DFT-LDA predicts that Ge3Si3N8 (space group Pm) (+1.5% uniaxial strain along [100], other dimensions held) has a computed smallest direct gap of 3.300 eV.
PBE0 gives Mg4GeSiO8 (space group F-43m) (using the Mg4SnSiO8 cell parameters) a computed smallest direct gap of 5.985 eV.
HSEsol predicts that InAlO3 (space group R32) has a computed smallest direct gap of 4.165 eV.
HSE06@PBE predicts that aluminum orthophosphate (AlPO4) (space group P2_1) ((010)-plane biaxial strain: -1.5%) has a computed smallest direct gap of 7.343 eV.
GGA-PBE gives Ga2AlN3 (space group Cm) (+1.5% uniaxial strain along [100]) a computed smallest direct gap of 2.198 eV. Experimentally, Ga2AlN3 (alloy, P63mc) has a band gap of 4.09 eV (film, photoluminescence peak).
GW (G₀W₀@PBE) predicts that GeSiC2 (space group P63mc) has a computed smallest direct gap of 4.495 eV.
HSE06 hybrid DFT gives a sheet of Hf3TiSe8 (+0.5% uniaxial strain in its plane, at right angles to a shortest lattice vector) a computed smallest direct gap of 0.952 eV.
HSE06 hybrid DFT gives diantimony pentoxide (Sb2O5) (space group P2_1/c) ((100) plane strained biaxially by +1.6%, remaining dimensions unchanged) a computed smallest direct gap of 1.665 eV.
PBE0 predicts that wurtzite aluminum monophosphide (space group P6_3mc) has a computed smallest direct gap of 3.939 eV. Experiment gives AlP (F-43m) a smallest direct gap of 3.6 eV (298 K).
PBE0 gives Cd3Se2Te (space group P3m1) a computed smallest direct gap of 1.325 eV.
HSE06@PBE gives Li2NbBiO6 (space group R-3) (+4.5% biaxial strain in the (0001) plane) a computed smallest direct gap of 2.308 eV.
mBJ predicts that Zn2SSe (space group P3m1) ((0001)-plane biaxial strain: +2.4%) (remark: doubtful: the pseudopotential, basis or grid may have caused an error) has a computed smallest direct gap of 2.988 eV.